PBEsol gives GaIn2ScO6 [No. 187] (at 6 GPa) a calculated electronic band gap of 1.84 eV.
PBE gives Ga2InN3 [No. 146] (+2.4% biaxial strain in the (0001) plane) a calculated electronic band gap of 0.61 eV.
GW (G0W0@PBE) predicts that M'-yttrium tantalate (started as P2/c) has a calculated electronic band gap of 5.72 eV. In the lab, it shows an optical gap of 5.1 eV (at an unstated temperature, from absorption and luminescence, on a powder).
PBEsol gives Pt6Ge2Si [No. 189] a calculated electronic band gap of 0.00 eV.
PBE gives GaSb (gallium antimonide) [No. 186] (on the lattice of InSb) a calculated electronic band gap of 0.00 eV. Experimentally, unstrained GaSb (sphalerite, F-43m) has a band gap of 0.72 eV (at Γ).
LDA gives HfZr2MoN4 [Pmm2] a calculated electronic band gap of 0.00 eV.
r2SCAN predicts that K2NiF4-type ZrSr2O4 (-4.5% biaxial strain in the (001) plane, other dimensions held) has a calculated electronic band gap of 4.15 eV.
PBE predicts that ordered Cs0.25K0.75Cl [No. 221] (-0.8% biaxial strain in the (001) plane) has a calculated electronic band gap of 4.60 eV.
PBEsol gives ordered In0.75Ga0.25P [No. 8] (+1.5% biaxial strain in the (001) plane) a calculated electronic band gap of 0.31 eV. Experiment gives In0.75Ga0.25P (P63mc) a band gap of 1.6 eV (nanostructure, 10 K, photoluminescence assigned to band-to-band emission).
PBE0@PBE gives SnGe2N4 [R3m] a calculated electronic band gap of 2.47 eV.
r2SCAN+rVV10 gives Al2CrMn [No. 225] a calculated electronic band gap of 0.00 eV.
LDA predicts that HfTiNbN3 [P-3m1] (-3% uniaxial strain along [0001]) has a calculated electronic band gap of 0.00 eV.